Simulation summary

crystal; system; method; result; experimental value
ordered In0.5Ga0.5Se0.5Te0.5; two-dimensional crystal; HSE06@PBE; calculated smallest direct gap 2.480 eV; -
3C-SiC; biaxially strained by +2% in the (111) plane; rSCAN; volume 11 Å³/atom; unstrained SiC (F-43m): volume 10.35 Å³/atom (diffraction)